Calculated properties

compound & space group & theory & result & measured \\
\hline
ordered Mg$_{0.5}$Zn$_{0.5}$O & I$\bar{4}$2d & r²SCAN+D3(BJ)-ATM & computed min. direct gap 2.593 eV & Mg0.5Zn0.5O (alloy, P63mc): band gap 4.5 eV (film) \\
Ni$_2$Ga$_2$Al & P$\bar{3}$m1 & RPA@r²SCAN & E$_f$ -0.5 eV atom⁻¹ & - \\
CaMo$_2$O$_4$ & I4$_1$/amd & HSE & computed min. direct gap 2.325 eV; highest spin magnetic moment among all atomic sites 1.791 μ_B & - \\
KGaGeS4 & I-4 & r²SCAN & crystal density 2.833 g cm⁻³; avg. NN distance r$_{NN}$ 2.360 angstrom; a-axis lattice constant 6.601 angstrom; unit cell dimension c 8.332 angstrom; average distance from the Ge site to its 4 nearest neighbors 2.226 angstrom & - \\
HfRhCuSi$_2$ & I$\bar{4}$m2 & r²SCAN & D(E) averaged from about 0.2 eV below to about 0.2 eV above E$_F$ 0.420 states/eV per atom & - \\
YScO$_3$ & R3c & r²SCAN & elastic constant C$_{33}$ 191.6 GPa; elastic constant C$_{44}$ 79.69 GPa; Poisson's ratio (Hill) 0.288; speed of sound (longitudinal, polycrystalline) 7.468 km s⁻¹; polycrystalline transverse sound velocity 4.073 km s⁻¹; elastic-constant Debye temperature T$_D$ 576.5 K & - \\
ordered Cs$_{0.5}$Rb$_{0.5}$YSe$_2$ & P$\bar{6}$m2 & GGA-PBEsol & static relative permittivity 12 & - \\
PbIrF6 & R-3 & vdW-DF-cx & D(E) averaged from about 0.2 eV below to about 0.2 eV above E$_F$ 0.844 states/eV per atom; spin polarization near E$_F$ -87.46 %; highest spin magnetic moment among all atomic sites 0.629 μ_B & - \\